{"formula": "InSnBi", "sg": "F-43m, no. 216", "xc": "PET-OMat-S (machine-learned potential)", "volume per atom [Å^3/atom]": 35.0}
{"formula": "Hg2Zn3S5", "sg": "R3m, no. 160", "xc": "LDA", "volume per atom [Å^3/atom]": 21.0}
{"formula": "LaLuV2O8", "sg": "I-4m2, no. 119", "case": "under biaxial strain of +0.5% in the (001) plane", "xc": "rMS-RPBEl", "volume per atom [Å^3/atom]": 14.5}
{"formula": "Ga5PAs3Sb", "sg": "R3m, no. 160", "xc": "r²SCAN", "volume per atom [Å^3/atom]": 23.4}
{"formula": "LaPtSbO6", "sg": "P312, no. 149", "xc": "GGA-PBEsol", "volume per atom [Å^3/atom]": 13.8}
{"formula": "Li2O", "sg": "Fm-3m", "case": "+1% uniaxial strain along [001]", "lab value": "unstrained Li2O (Fm-3m): volume = 8.23 Å³/atom (diffraction)", "xc": "r²SCAN", "volume per atom [Å^3/atom]": 8.0}
{"formula": "In4Se3S", "sg": "R3m, no. 160", "case": "at 2 GPa", "xc": "LDA", "volume per atom [Å^3/atom]": 25.9}
{"formula": "SnGeSe4", "sg": "C2/m, no. 12", "case": "under biaxial strain of -0.75% in the (100) plane", "xc": "optB88-vdW", "volume per atom [Å^3/atom]": 25.6}
{"formula": "Au2Ag2In3Sn5", "sg": "Fmm2, no. 42", "xc": "r²SCAN", "volume per atom [Å^3/atom]": 24.7}
{"formula": "Al5As4Sb", "sg": "Imm2", "xc": "GFN1-xTB (tight binding)", "volume per atom [Å^3/atom]": 22.3}
{"formula": "Ti2Ru", "sg": "I4/mmm", "xc": "GGA-PBEsol", "volume per atom [Å^3/atom]": 14.8}
{"formula": "GeSi2", "sg": "Imma, no. 74", "xc": "GFN1-xTB (tight binding)", "volume per atom [Å^3/atom]": 22.7}